Formula, Space group, System, Functional, Result, experiment
Ba2As, P-3m1, compare: mixture, GGA-PBEsol, volume in PBEsol 50.48 Å³ per atom; formation energy in PBEsol -0.873 eV per atom, Ba2As (I4/mmm): volume = 38.07 Å³/atom (diffraction)
La5ThNbO12(20-1) surface, P1, -, r2SCAN meta-GGA, surface energy 0.79 J/m², -
OsGa2, Fddd, interstitial H, "the study of a defect (r²SCAN+rVV10, against HSE06's band edges)", "defect's formation energy in mid-gap, under the growth that favours it 1.99 eV", -
MoSeS, P3m1, -, r²SCAN+rVV10, volume 19.3 Å³ per atom, -